In experiments on Ca1 Mn1 Si1 (P4/nmm), the ordered moment is 3.3 μB (for Mn, roughly, by neutron diffraction). We ran GGA-PBEsol on Ca1 Mn1 Si1 (P4/nmm) and found that its DOS within ~0.2 eV of E_F is 0.754 states/eV per atom, its spin polarization around the Fermi energy is -3.23 % and its largest local spin magnetic moment μ_spin is 1.929 Bohr magnetons.
We ran MACE-MPA-0+D3(BJ) (machine-learned potential) on Mo1 S7 Se1 W3 (P3m1) (-0.5% strain applied along the [11̄00] axis) and found that its V/N is 18 Å3/atom.
When Ga3 In1 Se4 (Cm) ((100) plane strained biaxially by -1.6%) is calculated with rev-vdW-DF2, the V/N is 26 Å3/atom.
When Co1 Ni1 Pt1 Si6 (P3m1) is calculated with r²SCAN, the theoretical density is 6.468 g/cm3, the mean nearest-neighbour distance is 2.308 angstrom, the unit-cell edge length a is 3.838 angstrom, the lattice parameter c is 9.685 angstrom and the mean bond length between the Pt site and its 8 nearest neighbours is 2.469 angstrom.
When Ba1 O3 Ta1 (Pm3̄m) ((111) plane strained biaxially by +1%) is calculated with MACE-MPA-0 (machine-learned potential), the V/N is 14 Å3/atom.
When Rb2CaH4 (I4/mmm) (-1% biaxial strain in the (110) plane) is calculated with GGA-PBEsol, the direction-averaged hole mass m_h (harmonic mean) is 1.320 mₑ, the E_strained − E_unstrained is 0.657 meV/atom and the mean in-plane stress σ_∥ (positive = tensile) is -0.437 GPa.
When Ba1 F1 Li1 Te1 (P4/nmm) is calculated with PW91, the m_e* is 0.49 mₑ.
We ran GGA-PBE on Al1 Ga1 P1 Sb1 (R3m) ((101̄0) plane strained biaxially by +1.5%) and found that its V/N is 26 Å3/atom.